Simulation summary

According to DFT (PBEsol), a 2D sheet of W3Te5Se (remark: doubtful) has an electron affinity of 3.41 eV.

According to DFT (PBEsol), the (11-20) surface of delafossite PdCoO2 (R-3m) (8.6 Å film) has a work function of 4.67 eV. In the lab, PdCoO2 (R-3m) shows a work function of 7.8 eV (single crystal, (0001) face, scanning tunnelling microscopy).

At the PBE+D3(BJ) level, Cd incorporated on the Ga sublattice (Cd_Ga) in trigonal In3GaSe3S (P3m1) ((0001) biaxial strain ε_∥ = -1.6% (ordered-cell indexing), 1 of 4 sublattice sites) (remark: doubtful) shows a substitution energy of 0.86 eV.

According to DFT (PBEsol), trigonal ordered In0.5Ga0.5N(11-20) surface (P3m1) (6.7-Å-thick slab) has a mean distance to the nearest neighbour of 1.940 Å, a distance between the film's outermost nuclei of 5.349 Å and a shortest distance between two atoms of 1.847 Å.

According to RPBE, Sb incorporated on the Ge sublattice (Sb_Ge) in cubic Ge3N4 (I-43d) (1 of 12 replaced) (remark: doubtful) has a net spin moment of the cell of 0.481 μB and a largest spin moment on one atom of 0.058 μB.

At the WC level, orthorhombic HfTaSi(110) surface (Fmmm) (6.7-Å-thick slab) shows a theoretical band gap of 0.00 eV.

According to SevenNet-l3i5 (machine-learned potential), the (010) surface of PtPdCu2 (C2/m) (6.8 Å film) has a surface energy of 1.58 J/m2.

At the DFT (PBEsol) level, ω-Ti(0001) surface (6.5-Å-thick slab) shows a density of states within about 0.2 eV of the Fermi level of 1.298 states/eV per atom.

At the DFT (PBEsol) level, Nb incorporated on the Hf sublattice (Nb_Hf) (6-fold site) in rhombohedral Sr2Hf7O16 (R-3) (1 of 7 replaced) shows a net spin moment of the cell of 1 μB and a largest spin moment on one atom of 0.642 μB.

According to DFT-LDA, a (11-20) film of HfZr (about 8 Å thick) has a theoretical band gap of 0.00 eV.

According to bond-order (force field), zinc-blende CdTe has a highest zone-centre vibration of the computed cell of 184.5 cm⁻¹.

According to PBE+U+D3(BJ), delafossite LaCuO2(11-20) surface (5.7-Å-thick slab) (remark: doubtful: it includes the strain energy of another functional's geometry) has a surface energy of 1.13 J/m2.

At the PBEsol+D3(BJ) level, GaAlAsSb (Pm) shows a theoretical gap between filled and empty levels of 0.102 eV.

According to rSCAN, cubic AgPb3 (Fm-3m) has a density of states within about 0.4 eV of the Fermi level of 0.579 states/eV per atom.

According to HSE03, orthorhombic In3PAsSb(010) surface (Imm2) (8.7-Å-thick slab) has an electron affinity of 3.79 eV.

At the DFT (PBEsol) level, beta-CsCrCl3(100) surface (6.2-Å-thick slab) (remark: not the ground state) shows a surface energy of 0.12 J/m2.